First-principles data

As measured, KBr (Fm-3m) has a shear modulus of 7.2 GPa (rocksalt), a Young's modulus of 27 GPa, a C12 of 5.6 GPa (single crystal, 298 K, adiabatic), a C44 of 5.1 GPa (cubic, single crystal, 298 K) and a Poisson's ratio of 0.3 (rocksalt). When rock salt KBr is calculated with PBEsol, the polycrystalline shear modulus in the Voigt-Reuss-Hill approximation is 8.32 GPa, the E_Hill is 21.28 GPa, the single-crystal elastic constant C12 is 4.81 GPa, the single-crystal elastic constant C44 is 4.95 GPa and the ν_H is 0.279. We ran MACE-MPA-0 (machine-learned potential) on tetragonal NbRuNiAl (P4mm, no. 99) and found that its polycrystalline shear modulus in the Voigt-Reuss-Hill approximation is 58.76 GPa, its E_Hill is 160.1 GPa, its single-crystal elastic constant C11 is 290.3 GPa, its single-crystal elastic constant C12 is 123.4 GPa, its single-crystal elastic constant C13 is 175.4 GPa and its single-crystal elastic constant C33 is 214.7 GPa. When orthorhombic ordered Si₀.₅Ge₀.₅ (Imm2, no. 44) is calculated with PET-OMAD-S (machine-learned potential), the polycrystalline shear modulus in the Voigt-Reuss-Hill approximation is 36.13 GPa, the E_Hill is 92.67 GPa, the ν_H is 0.282, the Vickers hardness H_V from an empirical formula is 5.456 GPa, the polycrystalline longitudinal elastic wave velocity v_l is 5.654 km/s and the transverse elastic wave velocity in the polycrystal is 3.114 km/s. We ran PET-OMAD-S (machine-learned potential) on cubic ordered Sn₀.₅Si₀.₅ (F4̄3m, no. 216) and found that its polycrystalline shear modulus in the Voigt-Reuss-Hill approximation is 30.09 GPa, its E_Hill is 76.62 GPa, its max. Γ phonon freq. (computed cell) is 346.8 cm-1, its alloy formation energy referenced to the Fd3̄m phases of tin and silicon is 140.0 meV/atom, its ν_H is 0.273 and its polycrystalline longitudinal elastic wave velocity v_l is 4.613 km/s. We ran PET-OMAD-S (machine-learned potential) on cubic ordered Mg₂Si₀.₂₅Ge₀.₇₅ (Pm3̄m, no. 221) and found that its polycrystalline shear modulus in the Voigt-Reuss-Hill approximation is 37.16 GPa, its E_Hill is 89.33 GPa, its max. Γ phonon freq. (computed cell) is 313.7 cm-1, its energy of mixing ΔE_mix (reference states: Mg₂Si and Mg₂Ge, both in space group Fm3̄m) is 0.353 meV/atom, its ν_H is 0.202 and its polycrystalline longitudinal elastic wave velocity v_l is 5.902 km/s. When ilmenite-type MgGeO3 (R-3) is calculated with PBEsol, the polycrystalline shear modulus in the Voigt-Reuss-Hill approximation is 99.78 GPa, the E_Hill is 252.2 GPa, the single-crystal elastic constant C11 is 357.0 GPa, the single-crystal elastic constant C12 is 138.1 GPa, the single-crystal elastic constant C13 is 84.36 GPa and the single-crystal elastic constant C33 is 291.7 GPa. When L12 TaIr₃ (Pm3̄m, no. 221) is calculated with PET-OMAD-S (machine-learned potential), the polycrystalline shear modulus in the Voigt-Reuss-Hill approximation is 205.4 GPa, the E_Hill is 508.4 GPa, the single-crystal elastic constant C11 is 528.1 GPa, the single-crystal elastic constant C12 is 220.5 GPa, the single-crystal elastic constant C44 is 249.3 GPa and the ν_H is 0.238. We ran PET-OMAD-S (machine-learned potential) on tetragonal SnPbTe₂ (P4/mmm, no. 123) and found that its polycrystalline shear modulus in the Voigt-Reuss-Hill approximation is 21.03 GPa, its E_Hill is 54.22 GPa, its max. Γ phonon freq. (computed cell) is 83.18 cm-1, its energy of mixing ΔE_mix (reference states: PbTe and SnTe, both in space group Fm3̄m) is 4.980 meV/atom, its ν_H is 0.289 and its polycrystalline longitudinal elastic wave velocity v_l is 3.082 km/s. When TiCuAl2 (P3m1) is calculated with PET-MAD-S 1.6 (machine-learned potential), the polycrystalline shear modulus in the Voigt-Reuss-Hill approximation is 36.25 GPa, the E_Hill is 96.49 GPa, the single-crystal elastic constant C11 is 128.8 GPa, the single-crystal elastic constant C12 is 84.51 GPa, the single-crystal elastic constant C13 is 56.67 GPa and the single-crystal elastic constant C33 is 209.6 GPa. We ran PBEsol on LiBO2 (I-42d) (-0.75% biaxial strain in the (001) plane) and found that its polycrystalline shear modulus in the Voigt-Reuss-Hill approximation is 114.5 GPa, its E_Hill is 280.7 GPa, its single-crystal elastic constant C11 is 329.7 GPa, its single-crystal elastic constant C12 is 51.04 GPa and its single-crystal elastic constant C13 is 134.7 GPa. As measured, Mg3Sb2 (P-3m1) has a shear modulus of 15.7 GPa (resonant ultrasound spectroscopy), a Young's modulus of 41 GPa (approximate value), a longitudinal speed of sound of 3.794 km/s (polycrystal, resonant ultrasound spectroscopy), a transverse speed of sound of 1.98 km/s and a Debye temperature of 241 K (single crystal, calorimetric, T^3 term of low-temperature heat capacity). When monoclinic Mg₃Sb₂ (C2/m, no. 12) is calculated with PET-OMAD-S (machine-learned potential), the polycrystalline shear modulus in the Voigt-Reuss-Hill approximation is 19.39 GPa, the E_Hill is 50.92 GPa, the ν_H is 0.313, the polycrystalline longitudinal elastic wave velocity v_l is 4.172 km/s, the transverse elastic wave velocity in the polycrystal is 2.178 km/s and the Debye temperature from elastic wave velocities is 245.8 K. Experiment gives TaHfC2 (alloy, Fm-3m) a Young's modulus of 523.8 GPa. We ran SevenNet-0 (machine-learned potential) on trigonal TaHfC₂ (P3̄m1, no. 164) and found that its polycrystalline shear modulus in the Voigt-Reuss-Hill approximation is 129.2 GPa, its E_Hill is 330.8 GPa, its single-crystal elastic constant C11 is 401.9 GPa, its single-crystal elastic constant C12 is 132.4 GPa, its single-crystal elastic constant C13 is 156.7 GPa and its single-crystal elastic constant C33 is 609.2 GPa.